At the r2SCAN meta-GGA level, TiCoSi (No. 189) (shear strain of +0.75% between the [11-20] and [0001] directions) shows a calculated band gap E_g of 0.00 eV.
According to DFT-LDA, Hf2NiAl3 (No. 166) has a volume of 15.4 Å³/atom.
According to r2SCAN meta-GGA, zinc-blende AlSb has a B_0 of 56 GPa. When it is measured, the bulk modulus is 59 GPa (polycrystal, 298 K).
According to vdW-DF2, Sr2Lu2O5 (P4/mmm) (remark: doubtful: it includes the strain energy of another functional's geometry) has an E_f of -3.45 eV atom⁻¹.
At the HSE06 hybrid DFT level, CoPd3 (Cmmm) shows a B_0 of 152 GPa.
According to r²SCAN+rVV10, Bi3S4 (No. 12) has an a-axis length of 7.525 Å, a b-axis lattice constant of 3.971 Å, a c of 12.34 Å, a D_calc of 6.884 g/cc, a nearest-neighbor distance averaged over all atoms of 2.773 Å and a lattice angle β of the conventional cell of 98.83 deg.
At the SevenNet-0 (machine-learned potential) level, TaMoNiAl (No. 216) shows a B_0 of 199 GPa.
At the DFT (PBEsol) level, MgIn2HfN4 (No. 10) shows a m_e* of 0.26 mₑ.
According to PET-OMat-S+D3(BJ) (machine-learned potential), KRb3Li4Te4 (P-1) has an E_f of -1.10 eV atom⁻¹.
At the PET-OMat-S+D3(BJ) (machine-learned potential) level, C4H5F3O3 (No. 2) (at 3 GPa) shows a volume of 8.5 Å³/atom. Experiment gives C4H5F3O3 (P-1) at ambient pressure a volume of 9.98 Å³/atom (100 K, diffraction).
According to HSE06 hybrid DFT, NiSeO3 (No. 62) (ε_biax = -4.5% in the (001) plane) (remark: not the ground state) has a calculated band gap E_g of 4.11 eV.
According to MACE-MPA-0 (machine-learned potential), Y2Ni3AlGe4 (P-4m2) has a lowest ω_opt(Γ) (< 0 if imaginary) of 28.51 1/cm.